First-principles data

Pb₂TiSnO₆ (space group #225) was studied in MACE-MPA-0 (machine-learned potential), where its volume per atom equals 13 Å³/atom.
24H-CdI2 (space group P3m1) was studied in r2SCAN+D3(BJ), where its volume per atom equals 36 Å³/atom. Experimentally, it has a volume of 35.47 Å³/atom (diffraction).
Within DFT-PBEsol, tantalum carbide (space group #139) is found to have a volume per atom of 11 Å³/atom. Experimentally, TaC (Fm-3m) has a volume of 11.04 Å³/atom (diffraction).
In2TeSe (space group P3m1) was studied in PET-MAD-S 1.6+D3(BJ) (machine-learned potential), where its volume per atom equals 32 Å³/atom.
InAl4GaN6 (space group Pm) was studied in DFT-PBE, where its volume per atom equals 12 Å³/atom.
indium monosulfide (space group #140) was studied in DFT-r2SCAN, where its volume per atom equals 26 Å³/atom. In the lab, InS (Pnnm) shows a volume of 23.29 Å³/atom (diffraction).
MgNiO₂ (space group #166) was studied in DFT-PBEsol, where its volume per atom equals 9 Å³/atom.
Within DFT-PBEsol, PdSeTe (space group Pca21) is found to have a volume per atom of 21 Å³/atom.
GaAl2Sb3 (space group P3m1) was studied in MACE-MPA-0+D3(BJ) (machine-learned potential), where its volume per atom equals 29 Å³/atom.
Within revPBE, Mg₅ZnO₆ (space group #12) is found to have a volume per atom of 10 Å³/atom.
Within DFT-PBE, CoNiPd₂Ge₂Si₂ (space group #6) is found to have a volume per atom of 14 Å³/atom.
MgGeN2 (space group P3m1) was studied in DFT-PBEsol, where its volume per atom equals 12 Å³/atom.
Ag2CS3 (space group Cmc21) was studied in DFT-PBE, where its volume per atom equals 20 Å³/atom.
HgZn₂Se₃ (space group #44) was studied in DFT-PBEsol, where its volume per atom equals 24 Å³/atom.
Within vdW-DF2, molybdenum trioxide-II (space group #11) is found to have a volume per atom of 14 Å³/atom. As measured, MoO3 (Pnma) has a volume of 12.68 Å³/atom (diffraction).
copper indium diselenide (space group #115) was studied in DFT-PBEsol, where its volume per atom equals 24 Å³/atom. Experiment gives CuInSe2 (I-42d) a volume of 24.29 Å³/atom (diffraction).